Calculated properties

compound & space group & theory & result & measured \\
\hline
ordered In$_{0.5}$Ga$_{0.5}$PN$_2$O & P1 & PBEsol & density 4.451 g/cm³; mean distance to the nearest neighbour 1.677 Å; lattice constant a 5.193 Å; lattice constant b 5.211 Å; lattice constant c 5.215 Å; mean distance from Ga to its 4 nearest neighbours 1.896 Å & - \\
ordered In$_{0.75}$Al$_{0.25}$Te$_{0.875}$S$_{0.125}$ & Amm2 & PBE & density 5.484 g/cm³; mean distance to the nearest neighbour 2.853 Å; lattice constant a 6.915 Å; lattice constant b 12.07 Å; lattice constant c 12.11 Å; mean distance from Al to its 4 nearest neighbours 2.670 Å & - \\
InGa$_3$PBiSb$_2$ & Cm & PBE & density 5.620 g/cm³; mean distance to the nearest neighbour 2.587 Å; lattice constant a 8.793 Å; lattice constant b 8.783 Å; lattice constant c 6.179 Å; β of the conventional cell 90.41 ° & - \\
Hf$_4$C$_2$N & F222 & PBE & density 12.79 g/cm³; mean distance to the nearest neighbour 2.261 Å; mean distance from N to its 6 nearest neighbours 2.304 Å; mean distance from C to its 6 nearest neighbours 2.286 Å & - \\
IrPtCu$_2$Al$_8$ & P422 & PBEsol & density 6.685 g/cm³; mean distance to the nearest neighbour 2.536 Å; lattice constant a 6.062 Å; lattice constant c 4.936 Å; mean distance from Pt to its 10 nearest neighbours 2.587 Å; mean distance from Ir to its 10 nearest neighbours 2.550 Å & - \\
SnPb2CdZnSe5 & Cm & PBE & density 6.793 g/cm³; mean distance to the nearest neighbour 2.765 Å; lattice constant a 13.92 Å; lattice constant b 4.103 Å; lattice constant c 10.51 Å; β of the conventional cell 115.8 ° & - \\
Tl4SeS3 & Fmm2 & r²SCAN & density 7.504 g/cm³; mean distance to the nearest neighbour 2.799 Å; lattice constant a 6.947 Å; lattice constant b 11.28 Å; lattice constant c 11.21 Å; mean distance from Se to its 2 nearest neighbours 2.686 Å & - \\
Ga3AlP4 & I-42m & PBEsol & density 3.704 g/cm³; mean distance to the nearest neighbour 2.357 Å; lattice constant a 5.445 Å; lattice constant c 21.77 Å; mean distance from Ga to its 4 nearest neighbours 2.357 Å & - \\
Cd$_3$F$_2$Br$_3$Cl & Fmm2 & PBE & density 3.930 g/cm³; mean distance to the nearest neighbour 2.419 Å; lattice constant a 8.576 Å; lattice constant b 11.12 Å; lattice constant c 11.52 Å; mean distance from Br to its 3 nearest neighbours 2.807 Å & - \\
Cs$_2$RbTaO$_8$ & I-42m & LDA & density 5.489 g/cm³; mean distance to the nearest neighbour 1.848 Å; lattice constant a 7.205 Å; lattice constant c 7.695 Å; mean distance from Rb to its 8 nearest neighbours 2.893 Å; mean distance from Cs to its 8 nearest neighbours 2.993 Å & - \\
ordered Zn$_{0.5}$Cd$_{2.5}$WN$_4$ & P1 & r²SCAN & density 7.735 g/cm³; mean distance to the nearest neighbour 2.004 Å; lattice constant a 5.692 Å; lattice constant b 5.987 Å; lattice constant c 6.975 Å; mean distance from Zn to its 4 nearest neighbours 2.052 Å & - \\
LuTiB2O6 & R-3 & PBE & density 5.411 g/cm³; mean distance to the nearest neighbour 1.543 Å; lattice constant a 4.814 Å; lattice constant c 15.62 Å; mean distance from Lu to its 6 nearest neighbours 2.238 Å; mean distance from Ti to its 6 nearest neighbours 2.084 Å & - \\
Ag$_2$ZnSiS$_4$ & Pc & r²SCAN & density 4.364 g/cm³; mean distance to the nearest neighbour 2.255 Å; lattice constant a 6.426 Å; lattice constant b 6.549 Å; lattice constant c 10.15 Å; β of the conventional cell 128.8 ° & density 4.366 g/cm³ (monoclinic, calculated from X-ray cell) \\
InB$_3$N$_2$P$_2$ & Cm & PBEsol & density 3.790 g/cm³; mean distance to the nearest neighbour 1.685 Å; lattice constant a 14.63 Å; lattice constant b 2.801 Å; lattice constant c 10.21 Å; β of the conventional cell 96.32 ° & - \\
Mg4As2BrCl & P2/m & PBE & density 3.314 g/cm³; mean distance to the nearest neighbour 2.737 Å; mean distance from Br to its 6 nearest neighbours 3.062 Å; mean distance from Cl to its 6 nearest neighbours 3.051 Å & - \\
Na$_2$PdF$_4$ & P2$_1$/c & r²SCAN & density 3.974 g/cm³; mean distance to the nearest neighbour 2.059 Å; lattice constant a 3.358 Å; lattice constant b 9.152 Å; lattice constant c 6.736 Å; β of the conventional cell 112.8 ° & a = 3.409, b = 5.611, c = 9.992 Å (single crystal, single-crystal structure determination, on the paper's own axes) \\
In$_2$Ga$_4$As$_3$P$_3$ & Cm & r²SCAN & density 4.922 g/cm³; mean distance to the nearest neighbour 2.424 Å; lattice constant a 20.90 Å; lattice constant b 4.028 Å; lattice constant c 7.018 Å; β of the conventional cell 109.3 ° & - \\
ordered Mo$_{0.75}$W$_{0.25}$GeSi & I4mm & PBEsol & density 8.606 g/cm³; mean distance to the nearest neighbour 2.615 Å; lattice constant a 4.593 Å; lattice constant c 16.00 Å; mean distance from W to its 10 nearest neighbours 2.654 Å; mean distance from Mo to its 10 nearest neighbours 2.652 Å & - \\
ordered Mg$_{0.5}$Zn$_{0.25}$Cd$_{0.25}$SnO$_3$ & Pm & PBE & density 6.306 g/cm³; mean distance to the nearest neighbour 2.067 Å; lattice constant a 5.402 Å; lattice constant b 7.928 Å; lattice constant c 5.493 Å; β of the conventional cell 90.61 ° & - \\
Pb$_4$HfSnSb$_2$O$_{13}$ & Cm & PBEsol & density 8.740 g/cm³; mean distance to the nearest neighbour 2.076 Å; lattice constant a 12.97 Å; lattice constant b 7.521 Å; lattice constant c 7.509 Å; β of the conventional cell 125.1 ° & - \\
ZrSiN$_2$O & Cm & LDA & density 3.886 g/cm³; mean distance to the nearest neighbour 1.769 Å; lattice constant a 5.454 Å; lattice constant b 9.780 Å; lattice constant c 5.307 Å; β of the conventional cell 99.53 ° & - \\
Si$_6$Ge$_3$CSn$_2$ & Cm & r²SCAN & density 4.184 g/cm³; mean distance to the nearest neighbour 2.284 Å; lattice constant a 17.00 Å; lattice constant b 3.897 Å; lattice constant c 7.822 Å; β of the conventional cell 103.1 ° & - \\
Hg$_4$ZnCdTe$_6$ & C2 & PBE & density 7.441 g/cm³; mean distance to the nearest neighbour 2.726 Å; lattice constant a 21.68 Å; lattice constant c 7.721 Å; β of the conventional cell 106.9 °; mean distance from Zn to its 4 nearest neighbours 2.714 Å & - \\
Cu$_5$SbAsO$_{10}$ & P1 & r²SCAN & density 5.536 g/cm³; mean distance to the nearest neighbour 1.829 Å; lattice constant a 5.210 Å; lattice constant b 6.254 Å; lattice constant c 6.401 Å; mean distance from As to its 4 nearest neighbours 1.704 Å & - \\
Cu$_6$In$_3$ScGa$_2$O$_{12}$ & P-31m & PBEsol & density 6.058 g/cm³; mean distance to the nearest neighbour 1.900 Å; lattice constant a 5.506 Å; lattice constant c 11.51 Å; mean distance from Ga to its 6 nearest neighbours 2.040 Å; mean distance from Sc to its 6 nearest neighbours 2.147 Å & - \\
CaPbZrHfO$_6$ & R3m & r²SCAN & density 7.168 g/cm³; mean distance to the nearest neighbour 2.103 Å; lattice constant a 5.814 Å; lattice constant c 14.55 Å; mean distance from Pb to its 3 nearest neighbours 2.462 Å; mean distance from Ca to its 3 nearest neighbours 2.391 Å & - \\
Ta$_2$NbSb & Ama2 & r²SCAN & density 13.04 g/cm³; mean distance to the nearest neighbour 2.713 Å; lattice constant a 5.284 Å; lattice constant b 7.456 Å; lattice constant c 7.456 Å; mean distance from Nb to its 14 nearest neighbours 3.067 Å & - \\
Ga$_3$Al$_2$BP$_6$ & Cm & PBE & density 3.333 g/cm³; mean distance to the nearest neighbour 2.213 Å; lattice constant a 6.548 Å; lattice constant b 11.37 Å; lattice constant c 6.527 Å; β of the conventional cell 109.4 ° & - \\
CsTlSnCl6 & F-43m & r²SCAN & density 4.125 g/cm³; mean distance to the nearest neighbour 2.712 Å; mean distance from Tl to its 12 nearest neighbours 3.625 Å; mean distance from Cs to its 12 nearest neighbours 3.625 Å & - \\
Al5GaN4AsP & P3 & PBEsol & density 3.700 g/cm³; mean distance to the nearest neighbour 1.980 Å; lattice constant a 5.880 Å; lattice constant c 5.494 Å; mean distance from As to its 4 nearest neighbours 2.353 Å; mean distance from P to its 4 nearest neighbours 2.275 Å & - \\
Sr4HfZrTi2O12 & I4/mmm & PBE & density 5.658 g/cm³; mean distance to the nearest neighbour 2.165 Å; lattice constant a 8.085 Å; lattice constant c 8.154 Å; mean distance from Hf to its 6 nearest neighbours 2.065 Å; mean distance from Zr to its 6 nearest neighbours 2.066 Å & - \\
ordered Ti$_3$Al$_{0.5}$In$_{0.5}$N & P4/mmm & PBE & density 5.251 g/cm³; mean distance to the nearest neighbour 2.247 Å; mean distance from Al to its 12 nearest neighbours 2.922 Å; mean distance from In to its 12 nearest neighbours 2.970 Å & - \\